crystal	symmetry	system	lab value	functional	remark	result
ordered Si2.5Ge0.5Sb4	Pm	-	-	PBE	-	V/N 33.2 Å³/atom
Hf3ZrO8	P-4m2	-	-	SevenNet-0 (machine-learned potential)	-	V/N 11.4 Å³/atom
wurtzite InAs	P63mc	-	InAs (wurtzite, P63mc): band gap 0.48 eV (nanostructure, 10 K, polarized photocurrent spectroscopy)	PBE0	-	computed minimum direct band gap 0.849 eV
GePb2Sn2	R3m	-	-	MACE-MPA-0 (machine-learned potential)	-	frequency of the lowest Γ-point optical mode (negative values denote imaginary frequencies) 13.15 1/cm
CSi5Sn6	P3m1	-	-	LDA	-	density of electronic states g(E) within roughly 0.4 eV on either side of the Fermi level 0.264 states/eV per atom
Ca2Fe5B4	Fmmm	-	-	PBE	-	V/N 11.9 Å³/atom
MoTi	R-3m	at 1.5 GPa	-	r²SCAN	-	volumetric strain -0.860 %
STe5Zr3	P3m1	-	-	r²SCAN+D3(BJ)	-	density of electronic states g(E) within roughly 0.2 eV on either side of the Fermi level 0.172 states/eV per atom
Mg3ZnS3Se	Pmm2	-	-	WC	-	conduction-band effective mass 0.21 mₑ
Ga5AlAs6	C222	+2% biaxial strain in the (001) plane	-	HSE06@PBE	-	computed minimum direct band gap 0.711 eV
MnFeTe2	P-3m1	-	-	PBE	-	density of electronic states g(E) within roughly 0.2 eV on either side of the Fermi level 0.592 states/eV per atom; electron spin polarization in an energy window around EF 6.65 %; largest atomic spin magnetic moment 3.312 μB
ordered Na0.5Li0.5TaS3	Cmmm	-	-	MACE-MPA-0 (machine-learned potential)	-	V/N 20.8 Å³/atom
ordered SnTe0.5Se0.5	Pmc2_1	-	-	rev-vdW-DF2	-	V/N 30.0 Å³/atom
GaMgO4Sc	R3m	-	-	PBEsol	-	frequency of the lowest Γ-point optical mode (negative values denote imaginary frequencies) 120.0 1/cm; average ε∞ 3.984; direction-averaged n(0) 1.996; birefringence n∥ − n⊥ relative to the optic axis -0.078
ordered Ta0.5Nb0.5C	P-3m1	-	-	SCAN	doubtful: it includes the strain energy of another functional's geometry	formation energy -0.65 eV per atom
Co6NbTi	P4/mmm	-	-	PBEsol	-	cell parameter a 3.557 Å; lattice constant c 7.090 Å; calculated density 9.152 g cm⁻³; avg. NN distance rNN 2.497 Å; minimum first-shell coordination distance d_min of Ti 2.491 Å; maximum first-shell bond length around titanium 2.515 Å
PtTe2	Fd-3m	-	PtTe2 (CdI2 type, P-3m1): density 9.8 g/cm³ (single crystal, slightly Pt-deficient, trace S, hydrostatic weighing)	LDA	-	calculated density 9.023 g cm⁻³; avg. NN distance rNN 2.657 Å; cell parameter a 10.99 Å; mean bond length between the Pt site and its 6 nearest neighbours 2.657 Å
tetragonal O4SrW	-	at 4 GPa	-	PET-OMAD-S (machine-learned potential)	-	V/N 13.7 Å³/atom
wurtzite AlN	-	-	bulk modulus 208 GPa (wurtzite, powder, high-pressure XRD)	r²SCAN	-	incompressibility 212 GPa
tetragonal rutile O2Sn	-	-1.6% biaxial strain in the (001) plane	unstrained O2Sn (P42/mnm): volume 11.97 Å³/atom (diffraction)	r²SCAN	-	V/N 11.8 Å³/atom
B2CMo3	Amm2	-	-	r²SCAN+SOC	doubtful: it includes the strain energy of another functional's geometry	formation energy -0.07 eV per atom
Ca3SSe2	P-6m2	P-6m2 order with 19% unlike pairs	-	PET-MAD-S 1.6+D3(BJ) (machine-learned potential)	-	V/N 24.9 Å³/atom
GaP3Sb2	I-4m2	-	-	PBE	-	V/N 25.9 Å³/atom
ordered Si0.5Ge0.375Sn0.125	Pm	+2% biaxial strain in the (001) plane	-	GFN1-xTB (tight binding)	-	V/N 24.5 Å³/atom
ordered Hf0.25Zr0.75O2	Amm2	-1% biaxial strain in the (010) plane	-	PBE	doubtful	harmonic average of the effective mass of holes over crystal directions 1.536 mₑ
MoNbSe8W2	Imm2	-	-	PBE+D3(BJ)	-	V/N 20.0 Å³/atom
BiO3V	R3m	-	-	SevenNet-0 (machine-learned potential)	-	frequency of the lowest Γ-point optical mode (negative values denote imaginary frequencies) -41.71 1/cm
ordered Sc0.4In0.4Ga0.2N	R3m	-	-	LDA	-	conduction-band effective mass 0.46 mₑ
hexagonal-diamond Ge	P63/mmc	+3.6% shear strain between [11-20] and [0001]	unstrained Ge (4-layer polytype, P63/mmc): highest zone-centre phonon 299 cm⁻¹ (powder, Raman)	PBEsol	without LO-TO splitting	highest-frequency Γ mode without LO–TO splitting 288 1/cm
GeO6Si2	C222	-	-	PBE+D3(BJ)	-	computed Eg 4.64 eV
B4 MgO	-	-	MgO (periclase, Fm-3m): density 3.58 g/cm³ (298 K)	PBEsol	-	calculated density 2.828 g cm⁻³; avg. NN distance rNN 1.974 Å; cell parameter a 3.301 Å; lattice constant c 5.017 Å; mean bond length between the Mg site and its 4 nearest neighbours 1.979 Å
ScZn3	P6_3/mmc	-	-	PBE	-	V/N 16.7 Å³/atom